[HSEsol] SrSeS [Cmcm]: calculated energy band gap = 1.54 eV
[r²SCAN] Co2Pt2CuAl intermetallic [P4mm]: DOS within ~0.2 eV of EF = 0.596 states/eV per atom, spin polarization around the Fermi energy = -47.64 %, maximum site-projected spin moment = 2.195 μ_B
[HSE] K2OsO2Br4 [I4/mmm]: calculated energy band gap = 3.07 eV
[r²SCAN] Co4Al3Sn intermetallic [P4/mmm]: bulk modulus B = 188 GPa
[GGA-PBEsol] HfNiTi2Si4 [Pm]: wavenumber of the lowest-lying optical phonon at the Brillouin zone centre (negative if imaginary) = 93.46 cm-1, dimensionless electron–phonon coupling λel-ph = 0.519, electronic MFP λe (T = 300 K) = 2.672 nm
[PET-OMat-S (machine-learned potential)] scandium zirconium gallium carbide (Sc2ZrGaC) [P4/mmm], with the lattice vectors of Sc2TiGaC (remark: without LO-TO splitting): highest phonon wavenumber at q = 0 (without LO–TO splitting) = 768 cm-1
[DD-RSH-CAM+SOC] CaHgO2 [P63/mmc]: calculated Eg^dir = 5.451 eV
[r²SCAN] InGa2B2As5 [Imm2]: effective mass of electrons = 0.22 m_0
[PET-OMat-S (machine-learned potential)] TaAgPtNi intermetallic [I-4m2]: wavenumber of the lowest-lying optical phonon at the Brillouin zone centre (negative if imaginary) = 97.03 cm-1
[AM05] Ga4AlN2P3 [R3m]: DOS within ~0.2 eV of EF = 0.060 states/eV per atom
[WC] ScNbCo4 [F-43m]: DOS within ~0.2 eV of EF = 1.298 states/eV per atom
[PET-OMat-S (machine-learned potential)] CoCuAl [I4mm]: average volume per atom = 11.9 Å³/atom
[PET-OMAD-S (machine-learned potential)] palladium platinum telluride (PdPt2Te6) [R-3]: Voigt–Reuss–Hill shear modulus = 30.60 GPa, Hill-averaged Young's modulus = 80.54 GPa, highest Γ-point phonon frequency of the simulation cell = 177.0 cm-1, mixing energy relative to PdTe2 and PtTe2 in the P-3m1 structure = 3.105 meV per atom, ν (Hill average) = 0.316, longitudinal sound velocity vl (polycrystalline) = 3.426 km/s
[rev-vdW-DF2] Y6C3Se2S [C2/m] (remark: doubtful: it includes the strain energy of another functional's geometry): formation energy = -1.35 eV per atom
[HSE] mercury zinc telluride (HgZn4Te5) [I-4m2], at p = 8 GPa: average volume per atom = 26.5 Å³/atom
[rSCAN] zirconium sulfide (ZrS) [P4/nmm], biaxial ε∥ = +0.8%, (110) plane (remark: doubtful): average electron speed at the Fermi level = 4.734 10⁵ m/s
[HSEsol+SOC] Ga4Sn2TeS [I-4]: calculated energy band gap = 0.59 eV
[r²SCAN] GePbN2O [Cm]: formation energy = 0.04 eV per atom
[HSE] chalcopyrite CuAlTe2: calculated energy band gap = 2.18 eV [experimental value: band gap 2.06 eV (chalcopyrite, 300 K)]
[r²SCAN] cesium silver carbide (CsAgC2) [P42/mmc]: calculated density = 3.632 g/cm^3, mean nearest-neighbour (NN) spacing = 1.993 Å, cell parameter a = 5.276 Å, lattice constant c = 8.698 Å, average distance from the Ag site to its 2 nearest neighbors = 2.018 Å [experimental value: a = 5.247 Å]
[evGW@r²SCAN] lithium zinc lead oxide (Li2ZnPbO4) [I-42m], with the lattice vectors of Li2CdPbO4: calculated energy band gap = 2.18 eV
[GW (G0W0 from HSE06)] vanadium indium fluoride (VInF3) [Pm-3m]: calculated energy band gap = 3.11 eV
[PET-MAD-S 1.6 (machine-learned potential)] silver zinc tin sulfide (Ag2ZnSnS4) [I-4]: wavenumber of the lowest-lying optical phonon at the Brillouin zone centre (negative if imaginary) = 33.91 cm-1
[HSE] Na2Al2SSe3 [C2]: calculated Eg^dir = 3.902 eV